Computed values

When La$_{4}$N$_{2}$O$_{3}$ [Pnnm] is calculated with PBE, the hole mass (harmonic mean over directions) is 1.783 m_e, the shear modulus (Hill average) is 26.69 GPa and the Young's modulus (Hill average) is 73.40 GPa. When SrPbSiGeO6 [Pmmm] (+3% biaxial strain in the (001) plane, other dimensions held) is calculated with PBE+D3(BJ), the energy relative to the unstrained cell is 25.32 meV/atom and the mean in-plane stress, positive in tension is 11.47 GPa. When AuScSSe [R3m] is calculated with SevenNet-l3i5 (machine-learned potential) (remark: doubtful: it relaxed to a cell whose proportions differ from the given one's by over 8%), the elastic constant C44 is 2.30 GPa. When B3 AlP is calculated with r²SCAN, the mean electronic relative permittivity is 7.324, the long-wavelength refractive index (mean over directions) is 2.706 and the birefringence (extraordinary less ordinary index) is 0.000. In experiments on it, the electronic permittivity is 7.54 and the refractive index is 2.85 (at 630 nm).